Computed values

Crystal, Symmetry, Case, Theory, Remark, Result, measured
HfCo2Ge, P4/mmm, -, MACE-MPA-0 (machine-learned potential), -, modulus of rigidity (Hill average) 40.42 GPa; E_Hill 111.0 GPa; C11 165.9 GPa; C12 126.7 GPa; C13 132.7 GPa; C33 209.6 GPa, -
CsSnClBr2, Pmmm, -, r²SCAN, doubtful: it includes the strain energy of another functional's geometry, formation energy per atom -1.47 eV/atom, -
monoclinic YHO2, -, -, r²SCAN, -, calculated density 4.590 g cm⁻³; avg. NN distance r_NN 1.616 Å; a-axis lattice constant 4.305 Å; length of lattice vector b 3.636 Å; cell length c 5.960 Å; angle β between the conventional lattice vectors a and c 109.0 deg, -
Heusler Co2MnTi, Fm-3m, -, PW91, -, total magnetic moment per atom 1.23 μ_B/atom, -
TiRuNiAl, P4mm, -, LDA, -, electronic density of states near the Fermi level (within about 0.4 eV) 0.493 states/eV per atom, -
molybdenum diselenide, -, "two-dimensional crystal, bilayer, 180° twist, Se on top of Se", PBE+D3(BJ), -, electron affinity (EA) 3.88 eV, -
Cu4CoNiSn2, Amm2, (1+1) SL, LDA, -, formation energy per atom 0.04 eV/atom, -
PbCdSeTe, R3m, -, rSCAN, doubtful: it includes the strain energy of another functional's geometry, formation energy per atom -0.53 eV/atom, -
HfZrTi2O8, P21, (2+2) SL, GGA-PBEsol, -, volume per atom 11.2 Å³ per atom, -
diamond-cubic Ge, Fd-3m, -, GFN1-xTB (tight binding), -, electronic density of states near the Fermi level (within about 0.4 eV) 0.063 states/eV per atom, -
vacancy-ordered double perovskite Cs2SnCl6, Fm-3m, -, r²SCAN, -, electron effective mass 0.60 m_0, -
Ni6GaGe, P4/mmm, (1+1) SL, GGA-PBE, -, maximum spin magnetic moment on a single atom 0.203 μB, -
Cu2OS, P-4m2, -, GGA-PBEsol, -, electronic density of states near the Fermi level (within about 0.4 eV) 0.440 states/eV per atom, -
tungsten disulphide, P63/mmc, -, MACE-MPA-0+D3(BJ) (machine-learned potential), -, volume per atom 17.9 Å³ per atom, volume 17.68 Å³/atom (diffraction)
PdNiSi2, Pmmn, -, optB88-vdW, -, volume per atom 13.5 Å³ per atom, -
wurtzite gallium(III) phosphide, -, -, GGA-PBE, -, electron effective mass 0.18 m_0, GaP (F-43m): electron mass 0.35 m_e (298 K)
cadmium(II) chloride, -, "two-dimensional crystal, parallel-stacked bilayer, Cl on top of Cd", PET-OMAD-S+D3(BJ) (machine-learned potential), -, binding energy per unit area between the two layers 0.262 J/m2, -
TaNbN2, Imm2, (1+1) SL, GGA-PBE, -, m_h* (harmonic average over directions) 0.178 m_0, -
YScO3, P63/mmc, -, MACE-MPA-0 (machine-learned potential), -, formation energy per atom -3.68 eV/atom, -
ScGe2SbS5, -, "two-dimensional crystal, 180°-twisted bilayer with S directly above non-interfacial S", LDA, doubtful, electron work function 6.50 eV, -
HfZrNb2N4, Pmm2, 1 + 1 superlattice, GGA-PBE, -, calculated VBM–CBM gap 0.00 eV, -
FePt2Ni, Pmmm, -, PET-OMat-S (machine-learned potential), -, bulk elastic modulus 192 GPa, -
BeSiCS, -, "two-dimensional crystal, bilayer, 180° twist, S on top of S", PBEsol+D3(BJ), -, calculated VBM–CBM gap 0.00 eV, -
SnSTe, -, two-dimensional crystal, r2SCAN+rVV10, -, electronic density of states near the Fermi level (within about 0.2 eV) 0.295 states/eV per atom, -